DFT results

When cubic boron nitride (uniaxially strained by -2.4% along [110]) is calculated with LDA, the conduction-band effective mass is 0.38 m_e.
We ran SCAN on rock-salt BaSe (Fm-3m) (-1% biaxial strain in the (001) plane) and found that its atomic volume is 36.2 Å³ per atom. When unstrained BaSe (Fm-3m) is measured, the volume is 35.94 Å³/atom (diffraction).
We ran PBEsol on C54-titanium disilicide (at p = 4 GPa) and found that its longest Ti bond length in the first coordination shell is 2.724 Å and its volumetric strain is -2.471 %.
When BaCu2Se2 (I4/mmm) is calculated with PBEsol, the lowest zone-centre optic mode frequency (negative when imaginary) is 50.50 cm^-1.